Calculated properties

Compound, Space group, Case, Functional, Remark, Result, lab value
ScCu4Al, "F-43m, cubic", -, HSE06, -, lowest q = 0 optical phonon frequency ν_opt (minus sign if imaginary) 88.25 1/cm, -
CsInSe2, "C2/c, monoclinic", -, PBEsol, -, static dielectric constant 9.8, -
KSrSb, "F-43m, cubic", -, r2SCAN, -, density ρ 3.209 g cm⁻³; average nearest-neighbor distance 3.469 Å; cell length a 8.012 Å; average distance from the Sb site to its 8 nearest neighbors 3.469 Å, -
TiPt2Se6, P-3m1, at 2 GPa, r2SCAN+D3(BJ), -, average DOS within approximately ±0.2 eV of the Fermi level 0.222 states/eV per atom, -
In2AlSb3, "P3m1, trigonal", -, HSE06, -, cell volume per atom 33.1 Å^3/atom, -
alpha-Ge3N4, -, -1.2% strain applied along the [11-20] axis, r2SCAN, without LO-TO splitting, highest phonon wavenumber at q = 0 (without LO–TO splitting) 907 1/cm, "unstrained Ge3N4 (Fd-3m): highest zone-centre phonon = 854 cm⁻¹ (polycrystal, Raman)"
Ba2LaAsO6, C2/m, -, DD-RSH-CAM, -, calculated direct band gap 7.292 eV, -
CsRbLa2O4, "P-6m2, hexagonal", "under biaxial strain of +3% in the (0001) plane, other dimensions fixed", r2SCAN, -, lowest q = 0 optical phonon frequency ν_opt (minus sign if imaginary) 30.72 1/cm; average electronic part of the relative permittivity 3.665; long-wavelength refractive index n∞ averaged over polarisation directions 1.915; birefringence (ne − no) -0.129, -
NbNi2, Cmcm, -, PBEsol, -, lowest q = 0 optical phonon frequency ν_opt (minus sign if imaginary) 66.87 1/cm, -
AgZnVSO3, "P1, triclinic", -, TASK, doubtful, reciprocal of the direction-averaged inverse hole effective mass 1.550 mₑ, -
LiRhAl2, "Fm-3m, cubic", -, r2SCAN, -, average DOS within approximately ±0.2 eV of the Fermi level 0.349 states/eV per atom; Fermi velocity averaged over the Fermi surface 8.638 10⁵ m/s; unscreened plasma energy averaged over polarisation directions 7.353 eV; direction-averaged ρλ 8.344 10⁻¹⁶ Ω m², -
CaZrBi2, "R-3m, rhombohedral", +1.2% strain applied along the [1-100] axis, r2SCAN-L, -, average DOS within approximately ±0.2 eV of the Fermi level 0.238 states/eV per atom; Fermi velocity averaged over the Fermi surface 5.101 10⁵ m/s, -